Simulation summary

Fe₂Na₂OSe₂ in I4/mmm was studied in r2SCAN, where its stiffness matrix element C13 equals 28.75 GPa, its stiffness matrix element C33 equals 83.75 GPa, its stiffness matrix element C44 equals 23.15 GPa, its highest spin magnetic moment among all atomic sites equals 3.431 Bohr magnetons, its VRH Poisson's ratio equals 0.286 and its polycrystalline P-wave velocity equals 4.709 km/s. Measurements on it find an ordered moment of 3 μB (powder, for Fe, 57Fe Mössbauer hyperfine field extrapolated to 0 K).